DFT results

| Crystal | Symmetry | Theory | Result | measured |
|---|---|---|---|---|
| Mg₃SiS₄Br₂ | No. 2 | DFT-r2SCAN | formation energy -1.4 eV/atom | - |
| Y(ClO₄)Cl₂ | No. 119 | r²SCANh | formation energy -1.2 eV/atom | - |
| BaSrCu5O8 | Pmmm | DFT-r2SCAN | density 4.99 g/cm³; energy above competing phases 53 meV/atom; cohesive energy 4.41 eV/atom | - |
| MnSb | F-43m | DFT-r2SCAN | magnetic moment 2.0 μB/atom | MnSb (NiAs type, P63/mmc): saturation moment per atom 1.75 μB (extrapolated to 0 K) |
| FeNbO₄ | No. 12 | r²SCAN+rVV10 | magnetic moment 0.0 μB/atom | - |
| TlCuOF | No. 24 | r²SCAN+rVV10 | volume 15 Å³/atom | - |
| KY₂InS₄ | No. 12 | HSEsol | computed least direct gap 2.16 eV; density 3.82 g/cm³; energy above competing phases 37 meV/atom | - |
| Li₂YNiAl₂ | No. 63 | DFT-PBE | formation energy -0.3 eV/atom | - |
| L12 CoNi₃ | - | DFT-r2SCAN | magnetic moment 1.0 μB/atom | Co0.25Ni0.75 (alloy, fcc, Fm-3m): saturation moment per atom 0.876 μB (298 K) |
| Ra4BaO5 | P63/mmc | DFT-r2SCAN | density 8.11 g/cm³; cohesive energy 4.77 eV/atom | - |
| Ti₃B₄C | No. 166 | DFT-PBE | bulk modulus 250 GPa | - |
| Na₂RaAs₂ | No. 139 | DFT-HSE06 | volume 28 Å³/atom | - |
| ZnMnFe₂O₆ | No. 146 | DFT-PBE | density 5.42 g/cm³; cohesive energy 4.71 eV/atom | - |
| Mg₃TeO₆ | No. 148 | the RPA on formation and cohesion (on PBEsol's orbitals) | formation energy by the RPA -2.36 eV per atom; cohesive energy by the RPA 4.43 eV per atom | - |
| RaRu₂O₆ | No. 162 | DFT-r2SCAN | formation energy -1.6 eV/atom | - |
| Ca(OH)2 | C2/c | r²SCAN+rVV10 | volume 9 Å³/atom | Ca(OH)2 (P-3m1): volume 11.04 Å³/atom (diffraction) |
| Mn2(OH)3Br | R-3m | DFT-PBE | magnetic moment 0.0 μB/atom | - |
| Ti₅AgSb₃ | No. 193 | DFT-PBEsol | formation energy -0.5 eV/atom | - |
| layered LiNbO₂ | - | r²SCAN+D4 | magnetic moment 0.0 μB/atom | - |
| CsCuTiF₇ | No. 63 | r²SCAN+U | magnetic moment 0.0 μB/atom | - |
| Ba₂Mn₂ZnAs₂O₂ | No. 139 | DFT-r2SCAN | largest atomic moment 3.95 μB; magnetisation 0.00 T; lead of parallel spins over the best other order -466.9 meV per magnetic atom | - |
| CsK(SCN)2 | P1 | DFT-r2SCAN | density 2.42 g/cm³; energy above competing phases 56 meV/atom; cohesive energy 4.54 eV/atom | - |
| Cu3Fe4ThO12 | Im-3 | DFT-r2SCAN | formation energy -1.7 eV/atom | - |
| SrBiFe₂O₆ | No. 148 | DFT-r2SCAN | volume 12 Å³/atom | - |